Computed values

- orthorhombic LiPTeO6 [Imma]: DFT (PBEsol) static relative permittivity 12.6
- B3 zinc oxide: DFT (PBEsol) (remark: doubtful) static relative permittivity 11.8; vs measured: ZnO (wurtzite, P63mc): static permittivity 8.2 (clamped (constant strain), infrared reflectivity)
- ScGaAl2N4 [Pm], +4.5% biaxial strain in the (010) plane: DFT (r2SCAN) static relative permittivity 10.9
- tetragonal hafnium oxide: DFT (r2SCAN) static relative permittivity 116.2; vs measured: HfO2 (phase not stated): static permittivity 25 (gate dielectric)
- trigonal ordered MgSe0.75Te0.25 [P3m1], +1.6% uniaxial strain along [1-100]: DFT (PBEsol) static relative permittivity 7.7
- rhombohedral ordered Mg0.5Zn0.5O [R-3m]: DFT (PBE) static relative permittivity 18.2
- cubic silicon nitride: DFT (PBE) static relative permittivity 12.8; vs measured: Si3N4 (phase not stated): static permittivity 7.5 (300 K)
- InAlO3 [R3c]: DFT (PBE) static relative permittivity 14.2
- orthorhombic ordered Hf0.5Zr0.5F4 [C222]: PBE+D3(BJ) static relative permittivity 10.2
- orthorhombic SrPbTi2O6 [Pmm2]: DFT (r2SCAN) (remark: doubtful: two programs disagree under PBEsol) static relative permittivity 95.4; vs measured: SrPbTi2O6 (alloy, P4mm): static permittivity 813 (298 K, dielectric measurement at 100 Hz)
- rhombohedral KO3Br [R3m], +3% shear strain between [0001] and [11-20]: DFT (PBEsol) static relative permittivity 6.9; vs measured: unstrained KO3Br (R3m): static permittivity 7.3 (295 K, dielectric measurement at 2 MHz)
- cubic GeCO4 [F-43m]: PBE+U static relative permittivity 7.4
- GaAl5N6 [R3]: DFT (PBE) static relative permittivity 9.0
- monoclinic ordered Hf0.5Ti0.5Cl4 [P2], +3% uniaxial strain along [001]: PBE+D3(BJ) static relative permittivity 6.2
- alpha-cesium chloride, +0.75% biaxial strain in the (111) plane: DFT (PBEsol) static relative permittivity 8.6; vs measured: unstrained CsCl (Pm-3m): static permittivity 7.2
- orthorhombic ordered Ge0.5Si0.5O2 [Cmmm]: DFT (LDA) static relative permittivity 11.5
- trigonal K3Cl2Br [P-3m1]: DFT (PBE) static relative permittivity 10.1
- rock-salt cesium bromide: DFT (LDA) static relative permittivity 5.2; vs measured: CsBr (Pm-3m): static permittivity 6.51 (298 K, at 2 MHz)
- trigonal ordered ZnS0.5Se0.5 [P3m1]: DFT (PBEsol) static relative permittivity 9.6
- cubic calcium fluoride, +1% uniaxial strain along [001]: DFT (PBEsol) static relative permittivity 8.0; vs measured: unstrained CaF2 (fluorite, Fm-3m): static permittivity 6.8
- tetragonal CsGaF4 [I-4m2]: DFT (PBEsol) static relative permittivity 6.1
- LiHS [Pmc21], -2% uniaxial strain along [010]: DFT (PBEsol) static relative permittivity 5.5
- arsenopyrite iron arsenic sulfide: DFT (PBE) (remark: doubtful) static relative permittivity 36.8
- tetragonal zirconia: DFT (PBE) static relative permittivity 92.2; vs measured: static permittivity 26 (tetragonal, ceramic, 298 K, at 100 kHz)